At the r2SCAN+rVV10 level, Cs2ZnBrF3 (P4mm) shows a calculated band gap of 3.0 eV. According to r2SCAN+rVV10, K2SnTe5 (I4/mcm) has a coherence fraction κC/(κP + κC) at 300 K in vdW-corrected r2SCAN of 14 %, a mean relative phonon linewidth at 300 K (dispersion-corrected r2SCAN) of 3.0 %, a phonon mean free path at 50% cumulative lattice thermal conductivity at 300 K (BTE, r2SCAN) of 14.1 nm, a κL (avg., isotopically pure, 300 K, r2SCAN-BTE) of 0.76 W/(m·K), a proportion of heat-carrying phonon scattering due to four-phonon interactions in an r2SCAN BTE calculation at 300 K of 12 % and a lattice thermal conductivity along the most conductive direction at 300 K (BTE, r2SCAN) of 1.15 W/(m·K). According to r2SCAN+rVV10, LiAuI4 (P21/c) has a density of 5.93 g/cc, a signed distance to the hull of all other phases (positive above) of -16 meV/atom and a cohesive energy of the solid of 2.38 eV/atom. At the DFT (r2SCAN) level, Bi2GaReO8 (Pm) shows a density of 7.22 g/cc and a cohesive energy of the solid of 4.77 eV/atom. According to DFT-PBEsol, ferroelectric lithium tantalate has a heat of formation of -2.8 eV/atom. In the lab, it shows a formation enthalpy of -1416 kJ/mol (rhombohedral, powder, 298 K, oxide melt solution calorimetry with thermochemical cycle). At the r2SCAN+rVV10 level, spinel magnesium scandium selenide (Fd-3m) shows a calculated Eg^dir of 1.50 eV. As measured, it has a band gap of 2.3 eV (powder, optical absorption). According to isotropic Eliashberg theory in PBEsol, γ-MoC (P-6m2) has a superconducting transition temperature from isotropic Eliashberg theory of 0.0 K. Experimentally, MoC (B1, Fm-3m) has a superconducting temperature of 14 K. At the BEEF-vdW level, CrB-type HfAl (Cmcm) shows a heat of formation of -0.4 eV/atom. Experimentally, it has a formation enthalpy of -79.79 kJ/mol, or -0.4135 eV/atom (direct synthesis calorimetry). At the hybrid DFT (HSE06) level, NaCl-type sodium hydride shows a calculated Eg^dir of 5.81 eV. At the r2SCAN, for the best-conducting or the mean polarisation level, Ga4Al6Sn (Immm) (wavelength: 633, thickness: 10) shows a lowest plasmon energy ħω_p (highest-conductivity or averaged polarization) of 15.05 eV. According to hybrid DFT (HSE06), CaZrN2 (I41/amd) has a calculated band gap of 0.9 eV. According to r2SCAN, for the best-conducting or the mean polarisation, Mg2RhAl (F-43m) (remark: above a zero of ε1 at 1.91 eV that is too damped to count) has a lowest plasmon energy ħω_p (highest-conductivity or averaged polarization) of 14.01 eV. At the DFT (r2SCAN) level, KPtB (P-6m2) shows a density of 6.84 g/cc, a signed distance to the hull of all other phases (positive above) of 171 meV/atom, a cohesive energy of the solid of 4.43 eV/atom and a N(EF) of 0.30 per eV per atom. At the DFT (r2SCAN) level, KCaP (P4/nmm) shows a density of 1.95 g/cc. At the r2SCAN with independent particles and HSE06's gap, at long wavelengths level, Li2TcN3 (Cmc21) shows an independent-particle birefringence Δn in the long-wavelength limit of 0.139 and a static refractive index in the independent-particle approximation of 2.60. At the r2SCAN+rVV10, for the best-conducting or the mean polarisation level, ThHSe (P4/nmm) (remark: above a zero of ε1 at 1.81 eV that is too damped to count) shows a lowest plasmon energy ħω_p (highest-conductivity or averaged polarization) of 16.86 eV.